Simulation summary

Formula	Space group	Case	experimental value	Functional	Remark	Result
TlNbGe2	P63mc	-	-	DFT-PBE	-	formation energy per atom 0.29 eV atom⁻¹
magnesium beryllium selenide MgBeSe<sub>2</sub>	R-3m, No. 166	-	-	vdW-DF-cx	doubtful: the cell isn't fully relaxed	formation energy per atom -0.83 eV atom⁻¹
intermetallic CoAg<sub>2</sub>Cu	P-6m2, No. 187	(0001) in-plane biaxial strain of +1%	-	WC	-	net magnetic moment μ 0.45 μB per atom
intermetallic MgTiAgTl	F-43m, No. 216	lattice fixed to that of MgHfAgTl	-	DFT (LDA)	-	net magnetic moment μ 0.00 μB per atom
lead titanium niobium oxide Pb<sub>2</sub>TiNbO<sub>6</sub>	P4/mmm, No. 123	-	-	DFT-PBEsol	-	volume per atom 12.6 Å^3/atom
TiF3	Pm-3m	-	TiF3 (R-3c): volume = 14.53 Å³/atom (diffraction)	PET-OMat-S (machine-learned potential)	-	volume per atom 15.4 Å^3/atom
zinc-blende ZnS	F-43m	+2.4% shear strain between [001] and [110]	unstrained ZnS (cubic, F-43m): band gap = 3.68 eV (298 K)	GW (G₀W₀@PBE)	-	calculated band gap E<sub>g</sub> 3.30 eV
ordered Hg<sub>0.25</sub>Zn<sub>0.75</sub>Ba<sub>0.5</sub>Ca<sub>0.5</sub>O<sub>2</sub>	P4/mmm, No. 123	uniaxially strained by +1.6% along [100], zero transverse strain	-	DFT (r2SCAN)	-	DOS near E<sub>F</sub> (about ±0.4 eV) 0.113 states/eV per atom
ordered SnSi<sub>1.5</sub>Ge<sub>0.5</sub>C<sub>2</sub>	R3m, No. 160	-	-	MACE-MPA-0 (machine-learned potential)	-	formation energy per atom 0.37 eV atom⁻¹
WSSe	-	sheet, biaxially strained in plane by -1.5%	-	hybrid DFT (HSE06)	doubtful	electron affinity (EA) 3.80 eV
molybdenum platinum silicide MoPt<sub>2</sub>Si<sub>3</sub>	Pmc2<sub>1</sub>, No. 26	-	-	WC	-	DOS near E<sub>F</sub> (about ±0.4 eV) 0.211 states/eV per atom
SrAuAs	P63/mmc	+3% biaxial strain in the (10-10) plane	-	DFT (LDA)	-	calculated band gap E<sub>g</sub> 0.00 eV
calcium titanium oxide Ca<sub>6</sub>TiO<sub>8</sub>	Fm-3m, No. 225	-	-	DFT-PBE	-	calculated min. direct gap 3.464 eV
silver lithium sulfide Ag<sub>3</sub>LiS<sub>2</sub>	Ibam, No. 72	-0.75% axial strain in the [100] direction	-	DFT-PBEsol	-	a 6.741 angstrom; lattice constant b 11.89 angstrom; c-axis length 6.192 angstrom; ρ 5.283 g/cm³; average nearest-neighbor distance ⟨d<sub>NN</sub>⟩ 2.355 angstrom; minimum first-shell distance around Li 2.419 angstrom
half-Heusler YNiBi	F-43m	-	-	PET-OMat-S (machine-learned potential)	-	volume per atom 22.8 Å^3/atom
ZrCrNbN3	Imm2	at 16 GPa	-	PET-OMat-S (machine-learned potential)	-	volume per atom 10.1 Å^3/atom
ordered SnS<sub>0.5</sub>Se<sub>1.5</sub>	P-3m1, No. 164	at a pressure of 1 GPa	-	PBE+D3	-	conduction-band effective mass 0.30 m0
Na<sub>2</sub>HCl	R-3m, No. 166	-	-	revTPSS	doubtful	lowest zone-centre optic mode frequency (negative when imaginary) -433.6 cm^-1
barium cadmium arsenide Ba<sub>3</sub>Cd<sub>2</sub>As<sub>4</sub>	C2/m, No. 12	-	volume = 29.56 Å³/atom (296 K, diffraction)	DFT-PBE	-	volume per atom 30.8 Å^3/atom
strontium lead ruthenium oxide SrPbRu<sub>2</sub>O<sub>6</sub>	Fm-3m, No. 225	-	-	PET-OMat-S (machine-learned potential)	without LO-TO splitting	maximum zone-center phonon frequency (no LO-TO splitting) 657 cm^-1
lithium silver hydride LiAg<sub>2</sub>H<sub>6</sub>	P321, No. 150	(10-10) in-plane biaxial strain of +1.5%	-	DFT-PBEsol	-	volume per atom 9.1 Å^3/atom
ordered Sc<sub>0.75</sub>Ga<sub>0.25</sub>N	C2/m, No. 12	at a pressure of 6 GPa	-	DFT-PBE	-	calculated min. direct gap 1.303 eV
Ga5AlN6	Cm	-3.6% uniaxial strain along [010], other dimensions held	-	HSE06@PBE	-	calculated min. direct gap 3.402 eV
iron aluminum boride Fe<sub>3</sub>AlB	Pm-3m, No. 221	-	-	DFT-PBEsol	-	compression modulus 207 GPa
CaAgAs	P63/mmc	+1% uniaxial strain along [11-20]	-	DFT-PBEsol	-	E(ε) − E(0) 0.510 meV atom⁻¹; uniaxial stress (tension positive) 0.931 GPa
molybdenum silver sulfide Mo<sub>3</sub>AgS<sub>3</sub>	P6<sub>3</sub>/m, No. 176	-	-	GFN1-xTB (tight binding)	-	elastic tensor component C<sub>11</sub> 2.80 GPa; elastic tensor component C<sub>12</sub> 129.6 GPa; elastic tensor component C<sub>13</sub> 56.60 GPa; elastic tensor component C<sub>33</sub> 191.8 GPa; elastic tensor component C<sub>44</sub> 6.67 GPa
molybdenum oxide MoO<sub>2</sub>	Fm-3m, No. 225	-	MoO2 (P21/c): volume = 10.96 Å³/atom (diffraction)	DFT-PBEsol	doubtful	volume per atom 9.8 Å^3/atom
strontium niobium tin oxide Sr<sub>2</sub>NbSnO<sub>6</sub>	P4/mmm, No. 123	-	-	MACE-MPA-0 (machine-learned potential)	-	elastic tensor component C<sub>44</sub> 59.09 GPa; Poisson's ratio (Hill) 0.269; longitudinal sound velocity v<sub>l</sub> (polycrystalline) 6.289 km s⁻¹; aggregate shear-wave velocity V<sub>S</sub> 3.534 km s⁻¹; θ<sub>D</sub>^el 487.0 K
zirconium tungsten molybdenum nitride ZrWMo<sub>2</sub>N<sub>4</sub>	P-3m1, No. 164	-	-	PET-OMat-S (machine-learned potential)	-	shear modulus (VRH average) 203.1 GPa; Young's modulus (Voigt–Reuss–Hill average) 498.8 GPa; elastic tensor component C<sub>11</sub> 498.0 GPa; elastic tensor component C<sub>12</sub> 174.3 GPa; elastic tensor component C<sub>13</sub> 188.4 GPa; elastic tensor component C<sub>33</sub> 680.6 GPa
ordered Ba<sub>0.5</sub>Ca<sub>0.5</sub>PdSi	Pmm2, No. 25	-	-	RPBE	-	formation energy per atom -0.64 eV atom⁻¹
ordered KCaAs<sub>0.5</sub>Sb<sub>0.5</sub>	P4mm, No. 99	-	-	DFT-PBEsol	-	elastic tensor component C<sub>33</sub> 35.11 GPa; elastic tensor component C<sub>44</sub> 6.55 GPa; Poisson's ratio (Hill) 0.289; longitudinal sound velocity v<sub>l</sub> (polycrystalline) 3.557 km s⁻¹; aggregate shear-wave velocity V<sub>S</sub> 1.936 km s⁻¹; θ<sub>D</sub>^el 196.2 K
intermetallic FePtNi<sub>2</sub>	P-6m2, No. 187	-1.2% axial strain in the [1-100] direction	-	DFT-PBE	-	a 2.615 angstrom; c-axis length 8.405 angstrom; ρ 12.18 g/cm³; average nearest-neighbor distance ⟨d<sub>NN</sub>⟩ 2.515 angstrom; minimum first-shell distance around Fe 2.482 angstrom; maximum first-shell Fe–neighbour separation r<sub>max</sub> 2.649 angstrom